Simulation summary

When Ta3Sn (Pm-3n) is measured, the volume is 18.36 Å³/atom (diffraction). DFT-PBEsol predicts that Ta3Sn [Pm-3n] has a V/N of 18 Å^3/atom.